Co2MnGe (Fm-3m) was studied in r2SCAN0, where its spin moment of Co equals 1.83 μB and its spin moment of Mn equals 4.01 μB. Experimentally, it has an ordered moment of 0.93 μB (for Co, XMCD) and an ordered moment of 3.6 μB (L21, for Mn). Within BEEF-vdW, orthorhombic Al2W3O12 is found to have an isotropic shear modulus of 38.9 GPa, an isotropic Young's modulus of 95.5 GPa, an isotropic Poisson's ratio of 0.229, an elastic constant C11 of 86.8 GPa, an elastic constant C12 of 23.2 GPa and an elastic constant C13 of 23.7 GPa. Ruddlesden–Popper Sr3Ti2O7 was studied in DFT (r2SCAN), where its formation energy equals -3.39 eV/atom. Within DFT (PBEsol), baryte (BaSO4) is found to have a formation energy of -2.35 eV/atom. When it is measured, the formation enthalpy is -1473.2 kJ/mol (298 K). Within PBE0, α-CoI2 is found to have a computed least direct gap of 3.52 eV. Within HSEsol, CdI2-type CoBr2 is found to have an electronic permittivity of 3.89. Within HSE06+D3, C16 Zr2Ni (I4/mcm) is found to have a volume of 17.3 Å³/atom. In the lab, Zr2Ni (I4/mcm) shows a volume of 18.32 Å³/atom (diffraction). Within vdW-DF2, RuO2 (Pa-3) is found to have a volume of 10.3 Å³/atom. Measurements on RuO2 (P42/mnm) find a volume of 10.45 Å³/atom (diffraction). Within PBE0, YNiAl2 (Cmcm) is found to have a lattice constant a of 4.027 Å, a lattice constant b of 10.299 Å and a lattice constant c of 6.811 Å. Within DFT-LDA, NaCl-type NaH is found to have a computed band gap of 3.55 eV. LaAl (Cmcm) was studied in r2SCAN+D3, where its volume equals 26.0 Å³/atom. Nb5Ga3 (I4/mcm) was studied in DFT (r2SCAN), where its volume equals 16.8 Å³/atom. In experiments on it, the volume is 16.78 Å³/atom (diffraction).